First-principles data

Within DFT-r2SCAN, Ga2Na6As3P [Cm] is found to have an atomic volume of 23.9 Å³/atom.
Within DFT-r2SCAN, CoTa2 [I4/mcm] (-3% isotropic strain within the (001) plane) is found to have an atomic volume of 14.7 Å³/atom. Experiment gives unstrained CoTa2 (I4/mcm) a volume of 15.49 Å³/atom (diffraction).
Within BEEF-vdW, TiZrGe2Sb2 [P4mm] is found to have an atomic volume of 20.4 Å³/atom.
Within r²SCAN+D3(BJ)-ATM, SrRbCO3F [P-6m2] (-1% isotropic strain within the (10-10) plane) is found to have an atomic volume of 16.2 Å³/atom. In the lab, unstrained SrRbCO3F (P-6m2) shows a volume of 16.65 Å³/atom (293 K, diffraction).
Within PET-OMAD-S (machine-learned potential), Cu2HgSnS2Te2 [C2] is found to have an atomic volume of 24.8 Å³/atom.
Pd2HfAl [P4/mmm] was studied in HSEsol, where its atomic volume equals 15.7 Å³/atom.
ordered Ta0.5Nb0.5P [Pmm2] was studied in PET-MAD-S 1.6 (machine-learned potential), where its atomic volume equals 15.8 Å³/atom.
ZnCu2SiS2Se2 [Fmm2] (-3% isotropic strain within the (001) plane) was studied in DFT (LDA), where its atomic volume equals 18.2 Å³/atom.
Ga2AgZr [P4/mmm] (+1.5% isotropic strain within the (001) plane) was studied in DFT-PBEsol, where its atomic volume equals 17.3 Å³/atom.
ZnAgKSeS [P-1] was studied in DFT-r2SCAN, where its atomic volume equals 25.7 Å³/atom.
Within DFT-PBEsol, Sn2PtCdO6 [Cmmm] (uniaxially strained by +1.5% along [001]) is found to have an atomic volume of 12.7 Å³/atom.
SnScAl2 [P4/mmm] was studied in DFT-r2SCAN, where its atomic volume equals 19.2 Å³/atom.
Ag2RuSc3 [P4/mmm] was studied in LAK, where its atomic volume equals 19.8 Å³/atom.
Within PET-OMat-S (machine-learned potential), InGa2B2As5 [R3m] is found to have an atomic volume of 20.7 Å³/atom.
fergusonite NbLaO4 [C2/c] was studied in WC, where its atomic volume equals 13.7 Å³/atom. When NbLaO4 (C2/c) is measured, the volume is 13.85 Å³/atom (diffraction).
Within HSEsol, B2 CoZr [Pm-3m] (remark: not the ground state) is found to have an atomic volume of 16.5 Å³/atom. In experiments on it, the volume is 16.29 Å³/atom (diffraction).